monoclinic Rb₃LaF₆ [P2₁/c, no. 14], (101) face
functional: r2SCAN
surface energy γ: 0.3 J m⁻²

monoclinic ScVO₄ [P2/c, no. 13]
functional: r2SCAN
bulk modulus B: 159 GPa
experimental value: ScVO4 (zircon, I41/amd): bulk modulus = 178 GPa (300 K, high-pressure powder XRD)

hexagonal WO₂ [P6₃/mmc, no. 194]
functional: rev-vdW-DF2
magnetic moment per atom: 0.0 μB/atom

LaCu3AlTc3O12 [R-3]
functional: r2SCAN+U, by a search for non-collinear orders
total magnetization from a noncollinear calculation: 2.04 μB per formula unit

orthorhombic FeF₃ [Pmmn, no. 59]
functional: r2SCAN+U
maximum local magnetic moment: 3.88 μB
magnetization: 0.00 T
lowest energy among non-FM spin configurations, referenced to FM: -87 meV per magnetic atom
experimental value: FeF3 (Fd-3m): ordered moment = 3.32 μB (for Fe, by neutron scattering); FeF3 (R-3c): saturation magnetisation = 0.004 T (300 K)

monoclinic Y₂FeMoO₆ [P2₁/c, no. 14], start: HSE06
functional: DFT (HSE06)
E_g (HSE06 starting point for G₀W₀): 1.56 eV

tetragonal SrNbO₂ [P4/mmm, no. 123]
functional: r2SCAN
mean atomic volume: 15 Å^3/atom

monoclinic OsSbTe [P2₁/c, no. 14]
functional: r2SCAN+rVV10
E_form: -0.1 eV per atom

tetragonal CuBeTiPN₄ [I4̄, no. 82]
functional: HSE06
calculated E_g^dir: 2.83 eV

inverse trirutile Cr₂TeO₆, double counting: following, kelvin: 600
functional: PBEsol+DMFT at 600 K, paramagnetic
PM-phase electronic gap within DMFT: 2.0 eV
largest long-lived local moment of the paramagnet along a single axis from dynamical mean-field theory: 2.90 μB
largest equal-time local moment ⟨m_z²⟩^(1/2) from dynamical mean-field theory (DMFT): 3.07 μB

Nb7C2 [C2/m]
functional: r2SCAN
volumetric mass density: 8.01 g cm⁻³
ΔE vs. competing phases: 68 meV per atom
cohesive energy of the solid: 7.02 eV per atom
density of states at the Fermi level: 0.61 per eV per atom

orthorhombic ZnSiN2 [Pna21]
functional: r2SCAN
volumetric mass density: 4.91 g cm⁻³
ΔE vs. competing phases: -206 meV per atom
cohesive energy of the solid: 4.90 eV per atom

HfMoO4 [P-4m2]
functional: r2SCAN+U
volumetric mass density: 8.89 g cm⁻³
ΔE vs. competing phases: 23 meV per atom

monoclinic K₂Mo₂O₇ [C2/c, no. 15]
functional: HSE06
calculated bandgap energy: 5.6 eV

orthorhombic LuGaHfO₅ [Pnma, no. 62]
functional: r2SCAN
volumetric mass density: 8.68 g cm⁻³
cohesive energy of the solid: 6.70 eV per atom

ScHg2Sn [Cmcm], (001) surface
functional: r2SCAN+rVV10
work function: 4.2 eV